| crystal | space group | system | theory | remark | result | experiment |
|---|---|---|---|---|---|---|
| trigonal Ca1 Ge1 O6 Se1 | P312 | - | PBEsol | - | E_form -1.7 eV atom⁻¹ | - |
| HgSnSTe | C2/m | on the lattice of PbSnSTe | r2SCAN | without LO-TO splitting | highest Γ-point phonon frequency 179 1/cm | - |
| tetragonal Ag5 Mg1 Sr1 | I-4m2 | - | PET-MAD-S 1.6 (machine-learned potential) | - | Voigt–Reuss–Hill shear modulus 24.67 GPa; Young's modulus (Voigt–Reuss–Hill average) 65.08 GPa; C11 94.34 GPa; C12 53.73 GPa; C13 32.42 GPa; C33 112.8 GPa | - |
| monoclinic As3 Li4 P1 Zn4 | Cm | - | r²SCAN+D3(BJ)-ATM | - | E_form -0.6 eV atom⁻¹ | - |
| tetragonal Cs1 Na1 S1 | P4/nmm | - | r²SCAN+D3(BJ) | - | mean atomic volume 30 Å^3/atom | volume 30.43 Å³/atom (diffraction) |
| LaIr | P63/mmc | - | MS-PBEl | - | near-Fermi-level density of states (DOS, window half-width ≈ 0.2 eV) 0.404 states/eV per atom; avg. Fermi velocity vF 4.461 10⁵ m/s | - |
| CaCdCu | P4/nmm | - | MACE-MPA-0 (machine-learned potential) | - | bulk elastic modulus 39 GPa | - |
| trigonal N3 Sc1 Zr2 | P-3m1 | - | r2SCAN | - | bulk elastic modulus 245 GPa | - |